Computed values

Experiment gives C6H6N2O4S (Cc) at ambient pressure a volume of 10.65 Å³/atom (291 K, diffraction). C6H6N2O4S [Cc, monoclinic] (at 3 GPa) was studied in rVV10, where its volume per atom equals 9.0 Å³/atom.
Co4NiVS8 [R3m] (+3% biaxial strain in the (0001) plane) was studied in r2SCAN+rVV10, where its net spin moment equals 0.21 μB per atom.
magnesium gold tin sulfide (MgAu2SnS4) [P-42m, tetragonal] was studied in SCAN, where its formation energy per atom equals -0.47 eV atom⁻¹.
Within HSE06 hybrid DFT, the Ag-In-Bi compound Ag2In3Bi [Fmm2, orthorhombic] (remark: without LO-TO splitting) is found to have a highest optical phonon frequency at Γ of 153 cm-1.